Crystal	Space group	System	measured	Method	Remark	Mean atomic volume [Å^3/atom]
TaVAu6	Cmmm, orthorhombic	-	-	HSEsol	-	16.7
MgHg2MnTe4	P-4m2	-	-	PBEsol	not the ground state	33.0
InAl2AsP2	P3m1, trigonal	-	-	HSE06	-	23.0
CuGePSe	R3m, rhombohedral	-	-	HSE06	-	20.5
HfAuCu4	F-43m, cubic	at 2 GPa	-	PET-OMat-S (machine-learned potential)	-	13.7
Ta2MoW3	Cmmm, orthorhombic	-	-	r²SCAN	-	16.4
Mg2Cd3S5	R3m, rhombohedral	-	-	LDA	-	23.5
LuCoIrGe2	I-4m2, tetragonal	-1.5% biaxial strain in the (001) plane	-	rev-vdW-DF2	-	16.2
chalcopyrite AgGaS2	I-42d	-4.5% biaxial strain in the (001) plane	unstrained AgGaS2 (I-42d): volume 21.15 Å³/atom (diffraction)	MACE-MPA-0 (machine-learned potential)	-	21.6
chalcopyrite-type CuPN2	-	-0.8% biaxial strain in the (110) plane	-	PET-OMat-S+D3(BJ) (machine-learned potential)	-	9.4
CaMgZn2Ga	I-4m2, tetragonal	-	-	rVV10	-	21.0
TiFeCoSi	F-43m, cubic	-0.75% biaxial strain in the (001) plane	-	LAK	-	11.8
Sr3AlO	Pm-3m, cubic	-	-	SevenNet-l3i5 (machine-learned potential)	-	28.1
Al2NP	P3m1, trigonal	-	-	r²SCAN	-	15.0
V5Ni	Cmmm	at 6 GPa	-	HISS	-	12.1
chalcopyrite copper gallium ditelluride	-	+2% uniaxial strain along [100]	-	HISS+SOC	-	27.5
La2Al3Ga	Pmm2, orthorhombic	-	-	SevenNet-0 (machine-learned potential)	-	24.8
NbTiMn4	F-43m, cubic	-	-	r²SCAN	doubtful	13.4
Zn2Ge2PAs3	C2	-	-	optB88-vdW	-	23.0
Rb2InBiCl6	R3, rhombohedral	-	-	vdW-DF3-opt1	doubtful: it relaxed to a cell whose proportions differ from the given one's by over 8%	32.8
Li3Cl2At	Imm2, orthorhombic	+2.4% biaxial strain in the (001) plane	-	HSE06	-	25.2
In4Ga2Sb3As3	P3m1, trigonal	-	-	PET-OMAD-S (machine-learned potential)	-	29.5
ScMnFe2Co2	Imm2	-	-	MACE-MPA-0 (machine-learned potential)	-	13.4
Mg2Pb2SnS5	R3m, rhombohedral	+2.4% uniaxial strain along [0001]	-	r2SCAN+rVV10+SOC	-	22.5